Computed values

Q: What does r2SCAN meta-GGA give for MgTiO3 (magnesium metatitanate) (space group Cmcm)?
A: The effective mass of electrons is 1.21 m₀.

When In0.5Ga0.5P (alloy, F-43m) is measured, the electron mass is 0.092 m_e (film, optically detected cyclotron resonance).
Q: What does GLLB-SC give for ordered In0.5Ga0.5P (space group P3m1) (-3% equibiaxial strain in (0001))?
A: The effective mass of electrons is 0.14 m₀.

Task: estimate the r2SCAN meta-GGA result for ordered CsPbAs0.5P0.5 (space group R3m).
Answer: effective mass of electrons 0.48 m₀

Task: estimate the DFT (PBEsol) result for Rb3SbF6 (space group R3).
Answer: effective mass of electrons 2.02 m₀

Q: What does rVV10 give for C2I4O2Pt2 (space group C2/c) (remark: doubtful)?
A: The effective mass of electrons is 1.97 m₀.

Q: What does rMS-RPBEl give for BaPb2Te3 (space group P-3m1) (+1% equibiaxial strain in (0001))?
A: The effective mass of electrons is 0.20 m₀.

Q: What does TASK give for XeF4 (xenon tetrafluoride) (space group I4/m) (remark: doubtful)?
A: The effective mass of electrons is 3.17 m₀.

Task: estimate the r2SCAN meta-GGA result for MgCd2Zn4Te7 (space group R3m) (1 GPa).
Answer: effective mass of electrons 0.12 m₀

Q: What does r2SCAN meta-GGA give for Pb3HgTe4 (space group P1)?
A: The effective mass of electrons is 0.25 m₀.

Q: What does DFT (PBEsol) give for ordered In0.2Ga0.8P0.2As0.8 (space group R3m) (4 GPa)?
A: The effective mass of electrons is 0.05 m₀.

Task: estimate the DFT (PBEsol) result for Au2ZnSiS3Te (space group Cm).
Answer: effective mass of electrons 0.37 m₀

Task: estimate the DFT (PBEsol) result for CaGeS2O8 (space group R-3m).
Answer: effective mass of electrons 0.56 m₀

Task: estimate the DFT (PBEsol) result for SnZrO3 (space group P4mm) (-0.5% uniaxial strain along [110]).
Answer: effective mass of electrons 0.33 m₀

Task: estimate the DFT-LDA result for C5H5FBrN (space group P21/m) (1.5 GPa) (remark: doubtful).
Answer: effective mass of electrons 2.14 m₀

Task: estimate the DFT (PBEsol) result for ordered Al0.75Ga0.25PS3Se (space group P1) (+0.5% equibiaxial strain in (001)).
Answer: effective mass of electrons 0.73 m₀

Task: estimate the DFT (PBEsol) result for ZnGa2AsPO7 (space group R3).
Answer: effective mass of electrons 0.66 m₀

Task: estimate the r2SCAN meta-GGA result for Mg5MnS6 (space group C2/m) (remark: doubtful).
Answer: effective mass of electrons 0.79 m₀

Task: estimate the DFT (PBEsol) result for Ga2Te5 (digallium pentatelluride) (space group I4/m) (uniaxially strained by +3% along [100], zero transverse strain).
Answer: effective mass of electrons 0.16 m₀

Task: estimate the HSE06 hybrid DFT result for MgTiIrAl (space group F-43m).
Answer: effective mass of electrons 0.91 m₀

Task: estimate the rVV10 result for C7Br9N (space group Fdd2) (remark: doubtful).
Answer: effective mass of electrons 3.59 m₀

Q: What does mBJ give for Ca3Se2S (space group Pm)?
A: The effective mass of electrons is 1.46 m₀.

Q: What does revTPSS give for PbCO3 (lead carbonate) (space group Pmmn) (4 GPa)?
A: The effective mass of electrons is 1.24 m₀.

Q: What does rVV10 give for C12H12S4 (space group P21/c) (at 4 GPa)?
A: The effective mass of electrons is 5.84 m₀.

Task: estimate the TASK result for C32H22Br2O2 (space group P-1) (at 2 GPa) (remark: doubtful).
Answer: effective mass of electrons 4.90 m₀

Task: estimate the r²SCAN+rVV10 result for hexagonal strontium nickelate (uniaxially strained by -1.5% along [1-100]) (remark: doubtful).
Answer: effective mass of electrons 1.31 m₀

Q: What does DFT (PBEsol) give for CaCdNb4O12 (space group C2/m) (-1% uniaxial strain along [010])?
A: The effective mass of electrons is 1.42 m₀.

Task: estimate the AK13 result for Pb2HgZn2Se5 (space group R3m).
Answer: effective mass of electrons 0.90 m₀

Task: estimate the DFT (PBEsol) result for LiAgGa2Se4 (space group I-4).
Answer: effective mass of electrons 0.14 m₀

Q: What does rev-vdW-DF2 give for ordered In0.75Ga0.25Se0.75S0.25 (space group R3m) (applied [11-20]–[0001] shear of +3.6%) (remark: doubtful: the gap is so narrow that the bands may be inverted)?
A: The effective mass of electrons is 0.06 m₀.

Task: estimate the EV93 result for Zn2HgS3 (space group P1).
Answer: effective mass of electrons 0.21 m₀

Q: What does r2SCAN meta-GGA give for CaHfSiO5 (space group C2/c)?
A: The effective mass of electrons is 0.75 m₀.

Q: What does HISS give for CsVCl6 (space group R-3m)?
A: The effective mass of electrons is 1.64 m₀.